Computed values

We ran HSE06 hybrid DFT on YAuOS [Cmme] (+1% (001) biaxial strain) and found that its volume is 17.8 Å³/atom.
When ScCrB4 [Cmmm] is calculated with r2SCAN meta-GGA, the volume is 8.9 Å³/atom.
When Zn4SSe2Te [Pmm2] (external pressure of 4 GPa) is calculated with DFT (PBEsol), the volume is 21.6 Å³/atom.
We ran r2SCAN-L on Ba2LaSbO6 [P4/mmm] and found that its volume is 16.9 Å³/atom.
We ran r2SCAN meta-GGA on Al2PAs [R3m] (-0.8% biaxial strain in the (10-10) plane) and found that its volume is 21.4 Å³/atom.
We ran DFT (PBEsol) on niobium subcarbide (Nb2C) [P-3m1] (+1.5% (10-10) biaxial strain) and found that its volume is 14.0 Å³/atom.
When antimony tritelluride (Sb2Te3) [R-3c] is calculated with SCAN, the volume is 35.6 Å³/atom. In the lab, Sb2Te3 (R-3m) shows a volume of 31.24 Å³/atom (diffraction).
We ran rev-vdW-DF2 on B1 lithium chloride and found that its volume is 16.7 Å³/atom. Experimentally, it has a volume of 17.00 Å³/atom (diffraction).
We ran HSE06 hybrid DFT on Na2SeS [P6_3mc] (+1.6% (10-10) biaxial strain) and found that its volume is 24.4 Å³/atom.
We ran DFT (PBEsol) on tetragonal strontium hafnium oxide (+1.5% [110] uniaxial strain) and found that its volume is 13.6 Å³/atom.
When W2CrSe4Te2 [P3m1] is calculated with r2SCAN+rVV10, the volume is 22.5 Å³/atom.
We ran r2SCAN+rVV10 on CSe2 [P42/mnm] and found that its volume is 29.9 Å³/atom.